DFT results

compound, symmetry, case, observed, method, remark, result
Ca2NCl, R-3m, -, -, HSE06 hybrid DFT, -, computed band gap 3.52 eV
orthorhombic ordered CaSe0.125S0.125Te0.75, Pmm2, -, -, r2SCAN meta-GGA, -, CBM effective mass 0.53 m₀
rhombohedral GaAlB3N5, R3m, -, -, r2SCAN meta-GGA, -, E_form -0.86 eV atom⁻¹
orthorhombic Mg2AsN3, Cmc21, -, -, DD-RSH-CAM, -, computed band gap 4.97 eV
trigonal BaAl2Ge2O8, P-3, -, -, DD-RSH-CAM, -, computed smallest direct gap 8.732 eV
L12 Ni3Fe, Pm-3m, +2.4% biaxial strain in the (001) plane, "unstrained Ni3Fe (Cu3Au type, Pm-3m): saturation moment per atom = 1.2 μB (0 K, ordered state)", DFT-LDA, -, net spin moment 1.16 Bohr magnetons per atom
Mg2Zn2Se3Te, R3m, -, -, DFT (PBEsol), doubtful, static εr 9.2
cinnabar-type CdTe, -, -, CdTe (F-43m): volume = 34.01 Å³/atom (diffraction), r2SCAN meta-GGA, -, volume per atom 31.4 A^3/atom
rhombohedral Ag6TeO6, R-3, -, -, SevenNet-0 (machine-learned potential), doubtful: it relaxed to a cell whose proportions differ from the given one's by over 8%, E_form -0.42 eV atom⁻¹
Be3Zn2Te5, R3m, -, -, MACE-MPA-0+D3(BJ) (machine-learned potential), -, E_form -0.30 eV atom⁻¹
hexagonal BaNiCu, P-6m2, -, -, r2SCAN meta-GGA, -, "density of states N(E) averaged over approximately EF ± 0.2 eV 0.602 states/eV per atom; ⟨vF⟩ 4.056 10⁵ m/s; unscreened plasma energy averaged over polarisation directions 3.651 eV; bare in-plane plasma frequency ωp,ab 4.055 eV; c-axis Drude plasma frequency 2.668 eV; ⟨ρλ⟩ (orientational average) 17.57 10⁻¹⁶ Ω m²"
CaMgTl2Br5Cl, P1, -, -, r2SCAN meta-GGA, doubtful, CBM effective mass 0.51 m₀
cubic Ni7Cu, Fm-3m, on the lattice of Ni7Ag, -, DFT (PBEsol), -, lowest Γ-point phonon frequency excluding acoustic modes (imaginary reported as negative) 129.1 cm-1
orthorhombic ordered In0.25Al0.75P0.5Sb0.25As0.25, Amm2, at 1.5 GPa, -, DFT (PBEsol), without LO-TO splitting, top zone-centre optical mode 402 cm-1
CsCl-type KH, Pm-3m, +1.2% biaxial strain in the (001) plane, unstrained KH (Fm-3m): volume = 23.15 Å³/atom (diffraction), DFT (PBEsol), -, volume per atom 19.1 A^3/atom
monoclinic V2WO8, Cm, -, -, r2SCAN meta-GGA, doubtful: two programs disagree under PBEsol, unit cell dimension c 4.107 Å
triclinic WTiZrSnS8, P-1, -, -, r2SCAN meta-GGA, -, calculated density 4.357 g/cm^3; average nearest-neighbor distance 2.443 Å; lattice parameter a 6.886 Å; b 7.068 Å; unit cell dimension c 7.353 Å; average bond length from Sn to its 6 closest atoms 2.619 Å
PbF2, Fm-3m, -, -, PBEsol0, -, highest Γ-point phonon frequency of the simulation cell 338.3 cm-1
monoclinic ordered TiPtS3Te0.5Se0.5, Cm, -, -, r2SCAN+D3(BJ), doubtful: the gap is so narrow that the bands may be inverted, direction-averaged hole mass mh (harmonic mean) 0.682 m₀
tetragonal Pb3Sn2SeTe4, I4mm, +2.4% uniaxial strain along [100], -, HSE06 hybrid DFT, -, computed smallest direct gap 0.562 eV; energy relative to the unstrained structure 3.102 meV atom⁻¹; uniaxial stress σ (positive in tension) 1.257 GPa
tetragonal W2B, I4/mcm, -, -, TM, -, density of states N(E) averaged over approximately EF ± 0.2 eV 0.568 states/eV per atom
rhombohedral Zr2GaC, R-3m, -, -, PET-MAD-S 1.6 (machine-learned potential), -, lowest Γ-point phonon frequency excluding acoustic modes (imaginary reported as negative) 108.4 cm-1
Pt2Ge, P63/mmc, -, -, r2SCAN meta-GGA, -, E_form -0.21 eV atom⁻¹
monoclinic HfSn2PtS8, C2/m, -3% biaxial strain in the (100) plane, -, PET-OMAD-S (machine-learned potential), -, energy relative to the unstrained structure 9.335 meV atom⁻¹; direction-averaged in-plane stress σip (positive for tension) -2.427 GPa
trigonal NaCu3S2, P-3m1, -, -, DSH, -, computed band gap 2.72 eV
tetragonal Sr3Ga2O6, I4/mmm, -, -, r2SCAN meta-GGA, -, volume per atom 13.7 A^3/atom
tetragonal MoNi, P4/mmm, -, -, HISS, -, computed band gap 0.00 eV
rhombohedral ZnSc2HfO6, R-3, -, -, MACE-MPA-0 (machine-learned potential), -, elastic stiffness coefficient c44 21.49 GPa; Poisson's ratio (Voigt–Reuss–Hill average) 0.303; isotropic aggregate VP 5.647 km/s; transverse elastic wave velocity in the polycrystal 3.002 km/s; ΘD (elastic) 429.1 K
monoclinic BaBi2O4, C2/m, at 4.5 GPa, -, r2SCAN+D3(BJ), -, volume per atom 17.1 A^3/atom
NiAs-type MgTe, -, +4.5% shear strain between [1-100] and [11-20], -, rev-vdW-DF2, -, energy relative to the unstrained structure 3.302 meV atom⁻¹; τ_shear 0.938 GPa
AuRhS2, R-3m, -, -, r2SCAN meta-GGA, -, CBM effective mass 0.35 m₀
D022 NbAl3, I4/mmm, -, -, r2SCAN meta-GGA, -, density of states N(E) averaged over approximately EF ± 0.2 eV 0.147 states/eV per atom; unscreened plasma energy averaged over polarisation directions 1.624 eV; c-axis Drude plasma frequency 1.657 eV; ⟨ρλ⟩ (orientational average) 78.48 10⁻¹⁶ Ω m²; resistivity–mean free path product in the basal plane 82.44 10⁻¹⁶ Ω m²